Computed values

hexagonal Pt<sub>6</sub>Ge<sub>2</sub>Si [P-6, No. 174]
functional: DFT-PBEsol
elastic constant C33: 226.1 GPa
elastic constant C44: 84.03 GPa
Poisson's ratio (Hill average): 0.412
longitudinal speed of sound in a polycrystal: 4.012 km/s
transverse speed of sound in a polycrystal: 1.552 km/s
elastic Debye temperature: 212.6 K

Mg4SeTe3 [P-4m2]
functional: HSE06@PBE
computed band gap: 3.00 eV

monoclinic magnesium titanate [C2/m, No. 12], biaxially strained by +3% in the (001) plane, cell otherwise fixed
functional: DFT-PBE
hole mass (harmonic mean over directions): 2.707 m_e

trigonal W<sub>3</sub>TiS<sub>2</sub>Se<sub>6</sub> [P3m1, No. 156]
functional: PBE+D3(BJ)
density of states within about 0.4 eV of the Fermi level: 0.160 states/eV per atom

monoclinic SnSiO<sub>4</sub> [Cc, No. 9]
functional: DFT (r2SCAN)
remark: doubtful: it includes the strain energy of another functional's geometry
energy of formation: -2.21 eV/atom

monoclinic W<sub>2</sub>Re<sub>2</sub>S<sub>3</sub>Te<sub>5</sub> [Pm, No. 6]
functional: DFT-PBE
remark: doubtful: it includes the strain energy of another functional's geometry
energy of formation: -0.16 eV/atom

tetragonal Ca<sub>2</sub>ZnN<sub>2</sub> [I4/mmm, No. 139], biaxially strained by +2.4% in the (001) plane, cell otherwise fixed
functional: DFT-PBEsol
remark: doubtful
static permittivity: 17.6

triclinic AuO<sub>2</sub>F<sub>6</sub> [P-1, No. 2], 1.5 GPa
functional: r2SCAN+D3(BJ)
remark: doubtful: the average over energy may be far from the value at the Fermi level itself, and can even change the other way
density of states within about 0.2 eV of the Fermi level: 0.716 states/eV per atom

moncheite (platinum ditelluride)
functional: rev-vdW-DF2
lowest optical phonon at the zone centre (negative if imaginary): 104.6 cm⁻¹

bcc tantalum, 2 GPa
functional: revPBE
volume: 18.4 Å³/atom
experiment: Ta (Im-3m) at ambient pressure: volume = 18.06 Å³/atom (diffraction)

B2 cesium chloride, 2 GPa
functional: WC
computed smallest direct gap: 5.103 eV
experiment: CsCl (Pm-3m) at ambient pressure: band gap = 8.3 eV

orthorhombic Zr<sub>3</sub>Ag<sub>3</sub>Hg<sub>2</sub> [Pmm2, No. 25]
functional: AM05
density of states within about 0.2 eV of the Fermi level: 0.615 states/eV per atom